Simulation summary

[PBEsol+D3(BJ)-ATM+SOC] triclinic C2H5AsO2 (space group P1, No. 1), at 4 GPa: volume = 8.7 Å³/atom
[r2SCAN+D3(BJ)] monoclinic In5BiS9 (indium bismuth sulfide) (space group Cm, No. 8): volume = 23.2 Å³/atom
[MS-PBEl] rhombohedral silver gallium sulfide (AgGaS2) (space group R-3m, No. 166): volume = 20.8 Å³/atom [observed: AgGaS2 (I-42d): volume = 21.30 Å³/atom (diffraction)]
[r2SCAN meta-GGA] orthorhombic SrCaY4O8 (strontium calcium yttrium oxide) (space group Amm2, No. 38), +1.2% biaxial strain in the (001) plane: volume = 14.7 Å³/atom
[PET-OMat-S+D3(BJ) (machine-learned potential)] rhombohedral cadmium sulfide (CdS) (space group R-3m, No. 166): volume = 24.5 Å³/atom [observed: CdS (F-43m): volume = 24.81 Å³/atom (diffraction)]
[r2SCAN meta-GGA] trigonal SrAg2SeTe (space group P3m1, No. 156): volume = 27.1 Å³/atom
[r2SCAN meta-GGA] CsUTiTe5 (space group Pmma), +0.8% biaxial strain in the (001) plane: volume = 35.5 Å³/atom
[GGA-PBEsol] trigonal Ir3Si2 (iridium silicide) (space group P-3m1, No. 164), -2% biaxial strain in the (0001) plane: volume = 13.9 Å³/atom
[r2SCAN meta-GGA] LaMnTiSn2 (space group I-4m2) (remark: doubtful): volume = 24.3 Å³/atom
[GGA-PBEsol] tetragonal SrAg2S2 (strontium silver sulfide) (space group I41/amd, No. 141), +0.75% uniaxial strain along [100]: volume = 23.0 Å³/atom
[LAK] YAu2SnAl (space group P4/nmm): volume = 22.0 Å³/atom
[HSE06 hybrid DFT] rhombohedral Ti-Nb-Mo compound TiNb2Mo4 (space group R3m, No. 160): volume = 16.7 Å³/atom
[GGA-PBEsol] tetragonal CrPt6P (chromium platinum phosphide) (space group P4/mmm, No. 123): volume = 14.6 Å³/atom
[PET-OMAD-S (machine-learned potential)] cubic ZnRhTe (zinc rhodium telluride) (space group F-43m, No. 216), +2.4% biaxial strain in the (110) plane: volume = 19.2 Å³/atom
[r2SCAN meta-GGA] tetragonal NiZnC4N4 (space group P42/mcm, No. 132), at 9 GPa: volume = 13.6 Å³/atom
[MACE-MPA-0 (machine-learned potential)] orthorhombic Hf-Ir-Ni compound Hf2Ir3Ni3 (space group Pmmm, No. 47), +0.75% biaxial strain in the (010) plane: volume = 14.6 Å³/atom
[r2SCAN meta-GGA] hexagonal Sc-Ga compound Sc3Ga (space group P63/mmc, No. 194): volume = 21.1 Å³/atom
[r2SCAN meta-GGA] triclinic CaNbVO6 (calcium niobium vanadium oxide) (space group P1, No. 1): volume = 13.0 Å³/atom
[r2SCAN meta-GGA] monoclinic Al2Ti2O7 (aluminum titanium oxide) (space group C2/c, No. 15): volume = 11.8 Å³/atom
[HSE06+D3] triclinic C2H4FNS (space group P-1, No. 2), at 2 GPa: volume = 10.1 Å³/atom
[SevenNet-0 (machine-learned potential)] monoclinic InB5P3As3 (space group Cm, No. 8): volume = 14.5 Å³/atom
[HSE06 hybrid DFT] BaHfS3 (space group R-3): volume = 26.7 Å³/atom
[HSE06 hybrid DFT] monoclinic Au-Mg compound Au8Mg3 (space group C2/m, No. 12): volume = 17.4 Å³/atom
[r2SCAN meta-GGA] hexagonal diamond Si (space group P63/mmc): volume = 20.2 Å³/atom [observed: Si (Fd-3m): volume = 20.02 Å³/atom (300 K, diffraction)]